First-principles data

GaIn3As4 [R3m] by HSEsol => calculated VBM–CBM gap 0.00 eV [measured: GaIn3As4 (alloy, F-43m): band gap = 0.57 eV (13 K, photoluminescence)]
Cu9NiPt2 [P4/mmm, #123], (110)-plane biaxial strain: -2% by LDA => lattice parameter a 3.615 Å, unit cell dimension c 10.47 Å, D_calc 12.40 g/cc, mean NN distance 2.468 Å, distance from nickel to the closest atom in its first coordination shell 2.434 Å, first-shell Ni bond distance (max.) 2.610 Å
ScB3N4 [P-6m2, #187], using the AlB3N4 cell parameters by LDA (remark: doubtful) => density of states within about 0.2 eV of the Fermi energy 0.197 states/eV per atom
Al2GaScS6 [R3, #146] by PET-MAD-S 1.6 (machine-learned potential) => Voigt–Reuss–Hill shear modulus 39.18 GPa, Hill-averaged Young's modulus 103.2 GPa, second-order elastic constant C11 155.6 GPa, second-order elastic constant C12 72.72 GPa, second-order elastic constant C13 58.96 GPa, second-order elastic constant C33 152.9 GPa
Zn5MgO6 [R3, #146], (0001)-plane biaxial strain: -2% by GGA-PBE => out-of-plane strain ε⊥ for the (0001) orientation 1.836 %
Pd2Ni2GeSi3 [Pm, #6] by PET-OMat-S (machine-learned potential) => E_form -0.44 eV atom⁻¹
tetragonal iron(II) telluride by MACE-MPA-0 (machine-learned potential) (remark: doubtful: it includes the strain energy of another functional's geometry) => E − E(P63/mmc) -103.0 meV per atom
o-hafnia [Pca2_1, #29], uniaxial [010] strain of -1.6% by GGA-PBEsol => lattice parameter a 5.235 Å, b lattice parameter 4.918 Å, unit cell dimension c 5.042 Å, D_calc 10.77 g/cc, mean NN distance 2.041 Å, distance from oxygen to the closest atom in its first coordination shell 2.010 Å [measured: unstrained HfO2 (phase not stated): density = 10.1 g/cm³]
Zn2Hg3BeSe6 [Cm, #8] by PET-MAD-S 1.6+D3(BJ) (machine-learned potential) => Voigt–Reuss–Hill shear modulus 20.40 GPa, Hill-averaged Young's modulus 54.55 GPa, ν (Hill average) 0.337, isotropic aggregate VP 3.485 km s⁻¹, transverse wave speed cT in a polycrystalline solid 1.729 km s⁻¹, θD^el 198.5 K
Ga6PAs2Sb3 [P3m1, #156] by GGA-PBEsol => Voigt–Reuss–Hill shear modulus 36.25 GPa, Hill-averaged Young's modulus 90.54 GPa, second-order elastic constant C11 113.7 GPa, second-order elastic constant C12 35.47 GPa, second-order elastic constant C13 29.37 GPa, second-order elastic constant C33 125.2 GPa
Al2NP [P3m1, #156] by PBE+D3 => average volume per atom 15.0 Å³ per atom
tetragonal silver tantalate, using the NaTaO3 cell parameters by GGA-PBE => average high-frequency dielectric constant 6.886, isotropically averaged refractive index n(λ → ∞) 2.624
Si4C3Ge [Pmm2, #25], 4 GPa by rev-vdW-DF2 => lattice parameter a 2.794 Å, b lattice parameter 3.001 Å, unit cell dimension c 12.49 Å, D_calc 3.503 g/cc, mean NN distance 1.953 Å, distance from silicon to the closest atom in its first coordination shell 1.817 Å
ScTaO4 (scandium tantalate) [Cmmm, #65] by r²SCAN => directionally averaged hole effective mass (harmonic mean) 2.082 m_e
MoSSe [P3m1, #156], (0001)-plane biaxial strain: -1.5% by PBE+D3(BJ) => energy relative to the unstrained structure 7.129 meV per atom, average in-plane stress (tensile positive) -3.985 GPa
Al2InSb3 [P3m1, #156] by PBEsol+D3 => calculated direct band gap 0.785 eV
Pb2ZrTiO6 [P4mm], -2% uniaxial strain along [001] by CHGNet 0.3.0+D3(BJ) (machine-learned potential) => average volume per atom 13.7 Å³ per atom
BiFeO3 (bismuth ferrite) [R3c, #161], FM by r²SCAN (remark: doubtful: it includes the strain energy of another functional's geometry) => E_form -1.40 eV atom⁻¹
YAlO3 (yttrium orthoaluminate) [R-3c, #167] by revPBE => average volume per atom 10.6 Å³ per atom [measured: YAlO3 (P63/mmc): volume = 12.34 Å³/atom (diffraction)]
BiMgLi [P4/nmm, #129] by PET-OMat-S (machine-learned potential) => E_form -0.35 eV atom⁻¹
VNaAs2O7 [C2, #5] by r²SCAN => maximum atom-resolved spin moment 1.840 μ_B
alpha-Ga2O3 [R-3c] by GGA-PBE => D_calc 6.188 g/cc, mean NN distance 1.952 Å, lattice parameter a 5.058 Å, unit cell dimension c 13.62 Å, minimum Ga–neighbor distance d_min 1.952 Å [measured: density = 6.44 g/cm³ (α, X-ray density), a = 4.982, c = 13.433 Å (powder)]
Ag2PbO2 (silver plumbite) [C2/c, #15] by GGA-PBE => me* 0.57 m_e
Al4Co3 [C2/m, #12] by PBE+rVV10L => DOS(EF) 0.875 states/eV per atom
LaScO3 (lanthanum scandate) [R-3c, #167], 4 GPa by GGA-PBEsol => calculated VBM–CBM gap 4.00 eV [measured: LaScO3 (Pnma) at ambient pressure: band gap = 6.0 eV (onset of optical conductivity)]
Al (aluminum) [Fm-3m, #225] by MEAM (force field) => average volume per atom 16.5 Å³ per atom [measured: volume = 16.60 Å³/atom (diffraction)]
Ga6N3P2As [P3m1, #156], (0001)-plane biaxial strain: -2.4% by r²SCAN => out-of-plane strain ε⊥ for the (0001) orientation 1.114 %
rhombohedral LaAlO3 [R-3c], -0.8% biaxial strain in the (0001) plane by PET-OMat-S (machine-learned potential) => average volume per atom 11.0 Å³ per atom [measured: unstrained LaAlO3 (R-3c): volume = 11.05 Å³/atom (diffraction)]
GeCO4 [F-43m] by GGA-PBE => calculated direct band gap 3.157 eV
GeBi2Te4, sheet, +2% uniaxial strain along a shortest lattice vector, other dimensions held by GGA-PBE (remark: doubtful: the gap is so narrow that the bands may be inverted) => directionally averaged hole effective mass (harmonic mean) 0.616 m_e
SnC (tin carbide) [P3m1, #156] by GGA-PBE => D_calc 6.603 g/cc, mean NN distance 2.201 Å, lattice parameter a 3.595 Å, unit cell dimension c 29.38 Å, ⟨dNN⟩ (Sn site, 4-fold coordination) 2.202 Å
α-quartz SiO2 [P3121], -2% biaxial strain in the (0001) plane by Vashishta (force field) => energy relative to the unstrained structure 2.432 meV per atom, average in-plane stress (tensile positive) -1.589 GPa